DFT results

PBEsol predicts that hcp Ag [P63/mmc] has a lowest zone-center optical phonon frequency (negative if imaginary) of 72.53 cm^-1.

HSE06@PBE predicts that Mg2N4SiSn [I-4] has a calculated smallest direct gap of 3.687 eV.

r2SCAN predicts that LiTaO3 [P4/mbm] has a calculated smallest direct gap of 3.227 eV. In the lab, LiTaO3 (R3c) shows a smallest direct gap of 4.9 eV (298 K).

PET-MAD-S 1.6+D3(BJ) (machine-learned potential) predicts that BiLi3Se3 [R3c] has a C44 of 16.36 GPa.

PW91 gives WN2 (tungsten dinitride) [P6_3/mmc] (ε_[0001] = +2.4%, uniaxial) a calculated VBM–CBM gap of 0.98 eV.

SevenNet-l3i5 (machine-learned potential) gives Co2PBr [R3m] a polycrystalline shear modulus in the Voigt-Reuss-Hill approximation of 22.68 GPa, a VRH Young's modulus of 62.57 GPa, a C11 of 155.6 GPa, a C12 of 133.2 GPa, a C13 of 29.35 GPa and a C33 of 126.4 GPa.

SevenNet-l3i5 (machine-learned potential) gives Ti2NbMoN4 [P3m1] (+1% uniaxial strain along [1-100]) a strain energy of 1.149 meV/atom and an axial stress under uniaxial loading (tensile positive) of 3.482 GPa.

PBE predicts that Ge2O6TiZr [P4/mmm] (6 GPa) has a cell parameter a of 3.980 Å, a c-axis lattice parameter of 7.878 Å, a volumetric mass density of 5.060 g cm⁻³, a mean distance to the closest neighbouring atom of 2.095 Å, a shortest center-to-vertex distance in the Ge coordination polyhedron of 2.692 Å and a longest Ge bond length in the first coordination shell of 2.913 Å.

PBE gives AlInN3Sc [Imm2] (ε_[100] = -1.5%, uniaxial) a strain energy of 2.997 meV/atom and an axial stress under uniaxial loading (tensile positive) of -5.687 GPa.

revPBE predicts that ordered Sc0.5Al0.5N [P4/mmm] (+1.2% biaxial strain parallel to (100)) has a strain energy of 4.507 meV/atom and a ⟨σ∥⟩ (tension positive) of 5.762 GPa.

PBEsol predicts that Ga (gallium) [Cmce] (+3.6% biaxial strain parallel to (100)) has a volume of 20.0 Å³/atom. Measurements on unstrained Ga (Cmce) find a volume of 19.59 Å³/atom (diffraction).

PBEsol predicts that a sheet of HfSnSeS3 (+2% uniaxial strain along a shortest lattice vector, other dimensions held) (remark: doubtful: the gap is so narrow that the bands may be crossed or inverted) has a calculated smallest direct gap of 0.027 eV.

PBEsol gives W2TeO9 [P4/mmm] a density of states within about 0.4 eV of the Fermi energy of 0.211 states/eV per atom.

WC gives Mg2Mn2SeTe3 [P3m1] (remark: not the ground state) a volume of 23.9 Å³/atom.

SevenNet-l3i5+D3(BJ) (machine-learned potential) gives ordered Cd0.25Zn0.75O [Amm2] (+4.5% biaxial strain parallel to (001)) a volume of 13.3 Å³/atom.

PBE gives HfNb3Si4 [Pm] (ε_[100] = +1.2%, uniaxial) a cell parameter a of 5.161 Å, a lattice constant b of 3.752 Å, a c-axis lattice parameter of 6.617 Å, a volumetric mass density of 7.382 g cm⁻³, a mean distance to the closest neighbouring atom of 2.537 Å and a shortest center-to-vertex distance in the Hf coordination polyhedron of 2.667 Å.

PBE gives Hf2Ti2CN3 [R3m] (+2% biaxial strain in the (0001) plane) a cell parameter a of 3.206 Å, a c-axis lattice parameter of 30.21 Å, a volumetric mass density of 9.386 g cm⁻³, a mean distance to the closest neighbouring atom of 2.220 Å, a shortest center-to-vertex distance in the C coordination polyhedron of 2.192 Å and a longest C bond length in the first coordination shell of 2.274 Å.

PW91 predicts that CSi5Sn2 [Cmm2] (ε_[010] = -2.25%, uniaxial) has a calculated VBM–CBM gap of 0.00 eV.

PET-OMat-S (machine-learned potential) predicts that Ga3Hf3In2 [P-6m2] has a lowest zone-center optical phonon frequency (negative if imaginary) of 57.75 cm^-1.

r2SCAN gives Ga4N3P [P-43m] a bulk modulus of 153 GPa.

PBE0@PBE gives HfSiO4 [Cmmm] a calculated smallest direct gap of 4.542 eV.

r2SCAN predicts that hexagonal gallium(III) phosphide (lattice fixed to that of AlP) has a mean distance to the closest neighbouring atom of 2.368 Å and an average nearest-neighbor distance at the 4-coordinate Ga site of 2.370 Å.

LDA predicts that Mo3N4Ti [P-3m1] (+2% biaxial strain parallel to (0001)) has an out-of-plane strain normal to (0001) of -1.091 %.

EAM (force field) predicts that Fe6PdNi [P4/mmm] (-1.5% biaxial strain in the (001) plane) (remark: doubtful: it relaxed to a cell whose proportions differ from the given one's by over 8%) has a strain energy of 2.623 meV/atom and a ⟨σ∥⟩ (tension positive) of -2.276 GPa.